Formula & Space group & System & Theory & Remark & Result & lab value \\
\hline
Ga2SeS & - & neutral Se-on-Ga antisite (next to 1 Ga, 1 S and 2 Se) in a sheet, 32-atom cell & PBEsol+D3 & - & total magnetization of the cell 1 Bohr magnetons; highest spin magnetic moment among all atomic sites 0.233 Bohr magnetons & - \\
monoclinic ZnMgSiO4 & C2/m & point defect In(Si), 1 in 4 & r²SCAN+D3(BJ) & - & total magnetization of the cell 1 Bohr magnetons; highest spin magnetic moment among all atomic sites 0.272 Bohr magnetons & - \\
triclinic La2SrP2N6 & P-1 & neutral point defect V(N) (site 3 of 3), 33-atom cell & vdW-DF-C09 & - & total magnetization of the cell 0.999 Bohr magnetons; highest spin magnetic moment among all atomic sites 0.263 Bohr magnetons & - \\
trigonal ordered W0.25Mo0.75Se0.75Te1.25 & P3m1 & point defect Br(Se) (site 2 of 3), 1 in 9 & rev-vdW-DF2 & doubtful & total magnetization of the cell 0.353 Bohr magnetons; highest spin magnetic moment among all atomic sites 0.075 Bohr magnetons & - \\
triclinic GaMnCuS3 & P1 & neutral point defect Cu(Ga), 36-atom cell & GGA-PBEsol & doubtful: the moment doesn't fit the electron count, so bands are partly filled on this k-mesh & total magnetization of the cell 1.579 Bohr magnetons; highest spin magnetic moment among all atomic sites 3.945 Bohr magnetons & - \\
hexagonal BiTiSe2 & P-6m2 & neutral point defect V(Bi), 36-atom cell & DFT-LDA & doubtful & total magnetization of the cell 2.938 Bohr magnetons & - \\
rhombohedral TlKCl2 & R-3m & neutral point defect V(K), 28-atom cell & r²SCAN+rVV10 & - & total magnetization of the cell 1 Bohr magnetons; highest spin magnetic moment among all atomic sites 0.072 Bohr magnetons & - \\
B35 FeGe & - & - & GGA-PBEsol & - & total magnetization of the cell 22.34 Bohr magnetons; highest spin magnetic moment among all atomic sites 1.328 Bohr magnetons & ordered moment 1.6 μB (single crystal, for Fe, 4.2 K, single-crystal neutron diffraction) \\
MgCr2Te4 & I41/amd & Zn substituting for Cr, 1 in 8 & optB86b-vdW+U & doubtful: the moment doesn't fit the electron count, so bands are partly filled on this k-mesh & total magnetization of the cell 20.78 Bohr magnetons; highest spin magnetic moment among all atomic sites 3.450 Bohr magnetons & - \\
Co2TeO3Cl2 & - & point defect N(O) (site 2 of 2) in a sheet, 1 in 12 & GGA-PBEsol & - & total magnetization of the cell 23 Bohr magnetons; highest spin magnetic moment among all atomic sites 2.421 Bohr magnetons & - \\
rhombohedral SnFeLa2O6 & R-3 & point defect Y(La), 1 in 6 & BEEF-vdW & not the ground state & total magnetization of the cell 12 Bohr magnetons; highest spin magnetic moment among all atomic sites 3.569 Bohr magnetons & - \\
trigonal MnTiTe4 & P-3m1 & point defect Sn(Ti), 1 in 4 & r2SCAN meta-GGA & doubtful & total magnetization of the cell 11.99 Bohr magnetons & - \\